Gd3Sn7 (Cmmm): calculated and measured properties

Volume. Calculations give 25.35 Å³/atom with PBEsol, 26.26 Å³/atom with HSE06, 26.63 Å³/atom with MACE-MPA-0 (machine-learned potential), 26.38 Å³/atom with r²SCAN and 25.37 Å³/atom with HSEsol. Measurements give 25.91 Å³/atom (diffraction).